DFT results

Within PBEsol, YSc2InN4 [C2/m] is found to have an enthalpy of formation of -1.43 eV per atom. WMo2Si6 [C222] was studied in PBE (remark: doubtful: it includes the strain energy of another functional's geometry), where its enthalpy of formation equals -0.39 eV per atom. Within PBEsol, KYS2 [R-3m] (remark: doubtful: it includes the strain energy of another functional's geometry) is found to have an enthalpy of formation of -1.93 eV per atom. Within PET-OMat-S (machine-learned potential), η-AuSn4 [Ccce] is found to have an enthalpy of formation of -0.09 eV per atom. As measured, AuSn4 (Aea2) has a formation enthalpy of -39.5 kJ/mol (by solution calorimetry). Within r2SCAN, trigonal ordered W0.5Mo0.5N [P3m1] (remark: doubtful: it includes the strain energy of another functional's geometry) is found to have an enthalpy of formation of -0.16 eV per atom. Within PBE, orthorhombic In5N4As [Imm2] is found to have an enthalpy of formation of 0.15 eV per atom. Within PBE+D3(BJ), monoclinic ordered In0.2Ga0.4Al0.4P [Pm] (remark: doubtful: it includes the strain energy of another functional's geometry) is found to have an enthalpy of formation of -0.41 eV per atom. Sc2Bi2As3I3 [C2/m] was studied in PET-OMAD-S (machine-learned potential) (remark: doubtful: it includes the strain energy of another functional's geometry), where its enthalpy of formation equals -0.74 eV per atom. Within PBEsol, monoclinic ordered In0.1Ga0.5Al0.4Sb [Pm] is found to have an enthalpy of formation of -0.10 eV per atom. Within revPBE, trigonal ordered In0.75Ga0.25Te0.25Se0.75 [P3m1] (remark: doubtful: it includes the strain energy of another functional's geometry) is found to have an enthalpy of formation of -0.43 eV per atom. Within r2SCAN, monoclinic Cd3TeSSe [Cm] is found to have an enthalpy of formation of -0.70 eV per atom. Within PET-OMat-S+D3(BJ) (machine-learned potential), monoclinic SnPtS4 [C2/m] is found to have an enthalpy of formation of -0.52 eV per atom. monoclinic Pt2Co3Ni3 [C2/m] was studied in PBEsol, where its enthalpy of formation equals -0.02 eV per atom. Within PET-OMat-S (machine-learned potential), tetragonal CuNiZn2Al8 [P422] is found to have an enthalpy of formation of -0.13 eV per atom. Within SevenNet-0 (machine-learned potential), θ-aluminum oxide is found to have an enthalpy of formation of -3.04 eV per atom. Measurements on Al2O3 (corundum, R-3c) find a formation enthalpy of -3.4735 eV/atom (single crystal, 298.15 K, combustion calorimetry). monoclinic ordered Ta0.75Nb0.25P [C2] was studied in PBEsol, where its enthalpy of formation equals -1.04 eV per atom.